Computed values

We ran PBEsol on rhombohedral Mg2BVO6 (space group R3) (remark: without LO-TO splitting) and found that its highest Γ-point phonon frequency is 1127 cm-1. We ran r2SCAN on hexagonal AgIn (space group P-6m2) (+2.25% strain along [11-20], no Poisson relaxation) (remark: without LO-TO splitting) and found that its highest Γ-point phonon frequency is 142 cm-1. We ran PET-OMAD-S (machine-learned potential) on tetragonal ordered W0.75Mo0.25O3 (space group I4mm) (remark: without LO-TO splitting) and found that its highest Γ-point phonon frequency is 1027 cm-1. When cubic ordered Cd0.5Zn0.5 (space group Fd-3m) is calculated with PET-OMat-S (machine-learned potential) (remark: without LO-TO splitting), the highest Γ-point phonon frequency is 110 cm-1. When zincblende SiC (biaxially strained by +1% in the (111) plane) is calculated with GFN1-xTB (tight binding) (remark: without LO-TO splitting), the highest Γ-point phonon frequency is 681 cm-1. Experimentally, unstrained SiC (3C (zinc blende), F-43m) has a highest zone-centre phonon of 797.5 cm⁻¹ (292 K, FTIR reflectance). We ran PBEsol on tetragonal Ge (space group P4_32_12) (remark: without LO-TO splitting) and found that its highest Γ-point phonon frequency is 283 cm-1. Experiment gives Ge (Fd-3m) a highest zone-centre phonon of 301 cm⁻¹ (Raman spectroscopy). When tetragonal ordered GeSe0.5Te0.5 (space group P4/mmm) (under 0.5 GPa) is calculated with AM05 (remark: without LO-TO splitting), the highest Γ-point phonon frequency is 101 cm-1. We ran GFN1-xTB (tight binding) on 2H-Si0.5Ge0.5 (biaxially strained by +3% in the (0001) plane) (remark: without LO-TO splitting) and found that its highest Γ-point phonon frequency is 316 cm-1. In experiments on Si0.5Ge0.5 (diamond-type random alloy, Fd-3m), the highest zone-centre phonon is 490 cm⁻¹ (film, 300 K, Raman scattering). We ran PBE on tetragonal ordered Sn0.125Si0.375Ge0.5 (space group P-4m2) (ε_[001] = -0.8%, uniaxial) (remark: without LO-TO splitting) and found that its highest Γ-point phonon frequency is 381 cm-1. We ran PBE+D3(BJ) on orthorhombic ZrTiN2Br2 (space group Pmm2) (constrained to the ZrTiN2Cl2 lattice) (remark: without LO-TO splitting) and found that its highest Γ-point phonon frequency is 690 cm-1. We ran PBEsol on trigonal ordered LiCl0.5Br0.5 (space group P3m1) (biaxially strained by +2% in the (0001) plane) (remark: without LO-TO splitting) and found that its highest Γ-point phonon frequency is 351 cm-1. When tetragonal HfSnO4 (space group P-4m2) is calculated with PBE (remark: without LO-TO splitting), the highest Γ-point phonon frequency is 666 cm-1. We ran PBE on cubic double perovskite Ba2MgWO6 (ε_[001] = -1.5%, uniaxial) (remark: without LO-TO splitting) and found that its highest Γ-point phonon frequency is 786 cm-1. As measured, unstrained Ba2MgWO6 (ordered perovskite, Fm-3m) has a highest zone-centre phonon of 817 cm⁻¹ (nu1 mode of WO6 octahedron, Raman). When Pb2TiNbO6 (space group P4/mmm) is calculated with SevenNet-l3i5 (machine-learned potential) (remark: without LO-TO splitting), the highest Γ-point phonon frequency is 547 cm-1. We ran PET-MAD-S 1.6 (machine-learned potential) on monoclinic ordered Sn0.3Ge0.4Si0.3 (space group Cm) (remark: without LO-TO splitting) and found that its highest Γ-point phonon frequency is 376 cm-1. When hexagonal ordered AlSe0.5S0.5 (space group P-6m2) is calculated with PET-OMat-S+D3(BJ) (machine-learned potential) (remark: without LO-TO splitting), the highest Γ-point phonon frequency is 471 cm-1. When trigonal NbW2CN2 (space group P3m1) is calculated with PET-OMat-S (machine-learned potential) (remark: without LO-TO splitting), the highest Γ-point phonon frequency is 718 cm-1. When trigonal Rh3Si2 (space group P-3m1) ((0001)-plane biaxial strain: +2%, cell clamped out of plane) is calculated with PBEsol (remark: without LO-TO splitting), the highest Γ-point phonon frequency is 334 cm-1. When orthorhombic HfRuSi2 (space group Pmma) is calculated with SevenNet-l3i5 (machine-learned potential) (remark: without LO-TO splitting), the highest Γ-point phonon frequency is 402 cm-1. We ran PBEsol on orthorhombic RbThCuS3 (space group Cmcm) (remark: without LO-TO splitting) and found that its highest Γ-point phonon frequency is 339 cm-1. We ran MACE-MPA-0+D3(BJ) (machine-learned potential) on HfSSe (space group P3m1) (-2.4% biaxial strain in the (0001) plane) (remark: without LO-TO splitting) and found that its highest Γ-point phonon frequency is 324 cm-1. When trigonal ordered Hg0.5Zn0.5S (space group P3m1) is calculated with PBEsol (remark: without LO-TO splitting), the highest Γ-point phonon frequency is 326 cm-1. When In2AlAs2Sb (space group P3m1) (at 2 GPa) is calculated with r2SCAN (remark: without LO-TO splitting), the highest Γ-point phonon frequency is 329 cm-1. We ran PBEsol on tetragonal KLaTi2O6 (space group P4/mmm) (applied [100]–[001] shear of +1.2%) (remark: without LO-TO splitting) and found that its highest Γ-point phonon frequency is 736 cm-1. When orthorhombic CoPt2NiAl4 (space group Amm2) is calculated with PBEsol (remark: without LO-TO splitting), the highest Γ-point phonon frequency is 379 cm-1. We ran PET-OMat-S (machine-learned potential) on Ti3Pd3GeSi2 (space group P-62m) (remark: without LO-TO splitting) and found that its highest Γ-point phonon frequency is 369 cm-1. When L10 NiFe (space group P4/mmm) (biaxially strained by +3% in the (100) plane) is calculated with EAM (force field) (remark: without LO-TO splitting), the highest Γ-point phonon frequency is 261 cm-1. We ran PW91 on an isolated sheet of PtSe2 (remark: without LO-TO splitting) and found that its highest Γ-point phonon frequency is 227 cm-1. We ran PBEsol on CdHgSSe (space group R3m) (at 1 GPa) (remark: without LO-TO splitting) and found that its highest Γ-point phonon frequency is 256 cm-1. We ran PBEsol on trigonal ordered Mg0.5Zn0.5O (space group P3m1) ((0001)-plane biaxial strain: -2.25%, cell clamped out of plane) (remark: without LO-TO splitting) and found that its highest Γ-point phonon frequency is 580 cm-1. When orthorhombic HfZrGe2O8 (space group Pmmm) is calculated with PET-OMat-S (machine-learned potential) (remark: without LO-TO splitting), the highest Γ-point phonon frequency is 847 cm-1. When hexagonal NbP (space group P-6m2) is calculated with PBEsol (remark: without LO-TO splitting), the highest Γ-point phonon frequency is 370 cm-1. When NbP (I41md) is measured, the highest zone-centre phonon is 391 cm⁻¹ (single crystal, Raman at room temperature).